CuAu-ordered Ga₂SbAs [P4̄m2, No. 115] by GGA-PBE (remark: without LO-TO splitting) -> top zone-centre optical mode 224 1/cm
MoSeTe, sheet, -2.4% biaxial strain in its plane by Stillinger-Weber (force field) (remark: without LO-TO splitting) -> top zone-centre optical mode 378 1/cm
rhombohedral Sc₂InAlN₄ [R3̄m, No. 166], +2% strain along the [0001] axis, no transverse cell relaxation by GGA-PBEsol (remark: without LO-TO splitting) -> top zone-centre optical mode 658 1/cm
rhombohedral strontium orthovanadate (Sr₃V₂O₈) [R3̄m, No. 166], +1.2% strain applied along the [0001] axis by GGA-PBEsol (remark: without LO-TO splitting) -> top zone-centre optical mode 879 1/cm
SnGe11 [P3m1] by GFN1-xTB (tight binding) (remark: without LO-TO splitting) -> top zone-centre optical mode 242 1/cm
monoclinic Ag₂NiSn [Pm, No. 6] by PW91 (remark: without LO-TO splitting) -> top zone-centre optical mode 196 1/cm
SrNiMnAs2 [I-4m2] by SevenNet-0 (machine-learned potential) (remark: without LO-TO splitting) -> top zone-centre optical mode 218 1/cm
behierite (BTaO₄) by r²SCAN+D3(BJ) (remark: without LO-TO splitting) -> top zone-centre optical mode 1011 1/cm
w-boron monoarsenide by GFN1-xTB (tight binding) (remark: without LO-TO splitting) -> top zone-centre optical mode 709 1/cm [measured: BAs (zinc blende, F-43m): highest zone-centre phonon = 697.7 cm⁻¹ (single crystal, Raman spectroscopy)]
Ge₂SSe, nanosheet, in-plane εxx = εyy = +2% by SevenNet-l3i5 (machine-learned potential) (remark: without LO-TO splitting) -> top zone-centre optical mode 271 1/cm
tetragonal Li₂TaAsO₆ [P4/m, No. 83] by PET-OMat-S (machine-learned potential) (remark: without LO-TO splitting) -> top zone-centre optical mode 853 1/cm
wurtzite magnesium telluride [P6₃mc, No. 186] by GGA-PBEsol (remark: without LO-TO splitting) -> top zone-centre optical mode 262 1/cm
delta-AuSn, +2% strain along the [112̄0] axis, no transverse cell relaxation by r2SCAN meta-GGA (remark: without LO-TO splitting) -> top zone-centre optical mode 153 1/cm
Sr2GaNbO6 [P4/mmm] by MACE-MPA-0 (machine-learned potential) (remark: without LO-TO splitting) -> top zone-centre optical mode 699 1/cm
orthorhombic TiTa [Cmmm, No. 65], -0.8% strain applied along the [100] axis by PET-OMAD-S (machine-learned potential) (remark: without LO-TO splitting) -> top zone-centre optical mode 184 1/cm
tetragonal RuCo₂NiSi₈ [P4/mmm, No. 123] by SevenNet-l3i5 (machine-learned potential) (remark: without LO-TO splitting) -> top zone-centre optical mode 402 1/cm
cooperite (platinous sulfide), biaxially strained by +0.75% in the (001) plane by PET-MAD-S 1.6 (machine-learned potential) (remark: without LO-TO splitting) -> top zone-centre optical mode 475 1/cm
tetragonal CoTiAl₂ [P4/mmm, No. 123] by PET-OMat-S (machine-learned potential) (remark: without LO-TO splitting) -> top zone-centre optical mode 340 1/cm
orthorhombic Hg₃S₂Se [Imm2, No. 44] by Stillinger-Weber (force field) (remark: without LO-TO splitting) -> top zone-centre optical mode 345 1/cm
WC-type MoN [P-6m2] by GGA-PBEsol (remark: without LO-TO splitting) -> top zone-centre optical mode 504 1/cm
orthorhombic Ca₃SnSe₄ [Pmmm, No. 47] by MACE-MPA-0 (machine-learned potential) (remark: without LO-TO splitting) -> top zone-centre optical mode 202 1/cm
trigonal MgCd₂Zn₃O₆ [P3m1, No. 156] by MACE-MPA-0 (machine-learned potential) (remark: without LO-TO splitting) -> top zone-centre optical mode 548 1/cm
trigonal Zr₂HfO₆ [P3̄m1, No. 164], at a pressure of 5 GPa by GGA-PBE (remark: without LO-TO splitting) -> top zone-centre optical mode 610 1/cm
tetragonal CsTi₂CP [P4mm, No. 99] by GGA-PBEsol (remark: without LO-TO splitting) -> top zone-centre optical mode 587 1/cm
tetragonal TaNb₂VO₁₀ [P4mm, No. 99] by SevenNet-l3i5 (machine-learned potential) (remark: without LO-TO splitting) -> top zone-centre optical mode 973 1/cm
boron monophosphide (BP), nanosheet by PET-OMat-S (machine-learned potential) (remark: without LO-TO splitting) -> top zone-centre optical mode 953 1/cm
zinc-blende GaAs [F-43m], -1.5% biaxial strain in the (110) plane by GGA-PBE (remark: without LO-TO splitting) -> top zone-centre optical mode 263 1/cm [measured: unstrained GaAs (F-43m): highest zone-centre phonon = 269 cm⁻¹ (far-infrared ellipsometry)]
K2Au2Zr2PN3 [Fmm2] by PET-OMAD-S (machine-learned potential) (remark: without LO-TO splitting) -> top zone-centre optical mode 752 1/cm
L12 NbCo3 [Pm-3m], -1% biaxial strain in the (001) plane by PET-OMAD-S (machine-learned potential) (remark: without LO-TO splitting) -> top zone-centre optical mode 264 1/cm
CuPt-ordered InGaAs2 [R3m], +4.5% biaxial strain in the (0001) plane by GGA-PBEsol (remark: without LO-TO splitting) -> top zone-centre optical mode 239 1/cm
CdC₁₂, nanosheet by PET-OMat-S (machine-learned potential) (remark: without LO-TO splitting) -> top zone-centre optical mode 1553 1/cm
sinoite (disilicon dinitride oxide), biaxially strained by -1.2% in the (010) plane by PET-OMAD-S+D3(BJ) (machine-learned potential) (remark: without LO-TO splitting) -> top zone-centre optical mode 1066 1/cm